Computed values

* Cd3Mg3S2Se4 (P3m1), -3% uniaxial strain along [11-20]: DFT-HSE06 unit cell dimension a 4.233 Å, lattice constant c 20.67 Å, mass per unit volume 4.183 g/cc, mean nearest-neighbour (NN) spacing 2.540 Å, minimum distance from Mg to its nearest neighbors 2.441 Å, distance from magnesium to the furthest atom in its first coordination sphere 2.578 Å
* rhombohedral K$_3$TeO$_3$F$_3$ (R3, rhombohedral): DFT-r2SCAN bulk modulus 38 GPa
* B2 IrTi, P = 12 GPa: AM05 V/N 14 A^3/atom; vs lab value: IrTi (P4/mmm) at ambient pressure: volume = 14.74 Å³/atom (diffraction)
* ε-Fe, uniaxial strain ε = +1% along [1$\bar{1}$00]: PET-OMat-S (machine-learned potential) V/N 10 A^3/atom; vs lab value: unstrained Fe (Im-3m): volume = 11.78 Å³/atom (298 K, diffraction)